Calculated properties

Calculations on the point defect Mn_B in cubic BP (1 out of 27) with TPSS yield a theoretical widest gap near the Fermi level of 0.624 eV and a theoretical gap between filled and empty levels of 0.624 eV. Experiment gives undoped BP (F-43m) a band gap of 2.0 eV (300 K).

With PBEsol, we obtain for the point defect Fe_Si in sillimanite (Al2SiO5) (1 out of 4) (remark: doubtful) a theoretical widest gap near the Fermi level of 1.734 eV. In the lab, undoped Al2SiO5 (Pnma) shows a band gap of 9.1 eV (single crystal, XPS valence edge plus core-level electron energy loss onset).

Calculations on Cd substituting for Ge in stannite Cu2ZnGeS4 (I-42m) (1 in 4) with HSE06 yield a theoretical widest gap near the Fermi level of 1.031 eV, a theoretical gap between filled and empty levels of 0.000 eV and a largest spin moment on one atom of 0.120 μB. When undoped Cu2ZnGeS4 (stannite, I-42m) is measured, the band gap is 2.25 eV (300 K, direct).

With HSE06, we obtain for NaCdAs (Pnma) a theoretical widest gap near the Fermi level of 0.237 eV and a theoretical gap between filled and empty levels of 0.237 eV.

Calculations on Pt substituting for Mg in MgO (Fm-3m) (1 in 27) with HSE06 yield a theoretical widest gap near the Fermi level of 3.049 eV, a theoretical gap between filled and empty levels of 3.049 eV, a net spin moment of the cell of 2 μB and a largest spin moment on one atom of 1.322 μB. In the lab, undoped MgO (rock-salt, Fm-3m) shows a band gap of 7.8 eV (approximate).

Calculations on the point defect Al_Si in SiBiSe3 (R-3) (1 out of 6) with HSE06+D3(BJ) yield a theoretical widest gap near the Fermi level of 0.865 eV and a theoretical gap between filled and empty levels of 0.000 eV.

Calculations on the point defect Al_Cd in CdZn3Te4 (P1) (1 out of 4) with PBEsol yield a theoretical widest gap near the Fermi level of 1.004 eV and a theoretical gap between filled and empty levels of 0.000 eV.

With HSE06, we obtain for the point defect Na_i⁰ in Na4UO5 (I4/m) (40-atom simulation cell) a theoretical widest gap near the Fermi level of 3.330 eV, a theoretical gap between filled and empty levels of 0.000 eV, a net spin moment of the cell of 1 μB and a largest spin moment on one atom of 0.216 μB.

With r2SCAN+D3(BJ)-ATM, we obtain for a neutral Ba vacancy in BaMg2As2O8 (R-3) (52-atom cell) a theoretical widest gap near the Fermi level of 4.437 eV and a theoretical gap between filled and empty levels of 0.000 eV.

With HSE06, we obtain for Pb7Se5Te2 (C2/m) a theoretical widest gap near the Fermi level of 0.685 eV and a theoretical gap between filled and empty levels of 0.685 eV.

With HSE06, we obtain for Ga substituting for B in CuBSSe (I212121) (1 in 10) a theoretical widest gap near the Fermi level of 2.655 eV and a theoretical gap between filled and empty levels of 2.655 eV.

With M08-HX, we obtain for montroydite (HgO) (Pnma) a theoretical widest gap near the Fermi level of 5.203 eV and a theoretical gap between filled and empty levels of 5.203 eV. Experiment gives it a band gap of 2.19 eV (photoconductivity).